First-principles data

crystal  symmetry  functional  volume [Å³/atom]  lab value
Mo2N  I41/amd  PBE+D3  11.8  volume 11.76 Å³/atom (diffraction)
trigonal Te  P3121  DFT (PBE)  35.1  volume 33.94 Å³/atom (diffraction)
rock-salt NaF  Fm-3m  r2SCANh  12.0  volume 12.44 Å³/atom (303 K, diffraction)
CsAg5Te3  P42/mnm  DFT (PBE)  28.6  volume 27.51 Å³/atom (diffraction)